Calculations on hexagonal Hf2ZnC (space group P63/mmc) with BEEF-vdW yield a volume per atom of 16.6 A^3/atom. Calculations on orthorhombic Sc4AsSe3 (space group Cmmm) with HSE06 yield a calculated bandgap energy of 0.00 eV. With MS1, we obtain for orthorhombic PbSiO4 (space group P2221) a ΔHf of -1.66 eV per atom. Calculations on trigonal InGa3PBi3 (space group P3m1) with PET-OMAD-S (machine-learned potential) yield a volume per atom of 30.0 A^3/atom. With PET-MAD-S 1.6+D3(BJ) (machine-learned potential), we obtain for CuAu-ordered CuInS2 (space group P-4m2) (+1% biaxial strain in the (001) plane, other dimensions held) (remark: without LO-TO splitting) a highest phonon wavenumber at q = 0 (without LO–TO splitting) of 302 1/cm. Experimentally, unstrained CuInS2 (I-42d) has a highest zone-centre phonon of 328 cm⁻¹ (infrared spectroscopy). Calculations on antiperovskite Sr3SnO with HSE06 yield a calculated bandgap energy of 0.19 eV. With r2SCAN, we obtain for tetragonal TiMoN (space group P4/nmm) a mass density of 7.410 g cm⁻³, a mean nearest-neighbour distance of 2.074 Å, a lattice parameter a of 3.053 Å, a lattice parameter c of 7.589 Å and an average distance from the Mo site to its first coordination shell of 2.107 Å. With OFR2, we obtain for monoclinic HfSnTiSe6 (space group Cm) (remark: doubtful: it includes the strain energy of another functional's geometry) a ΔHf of -0.98 eV per atom.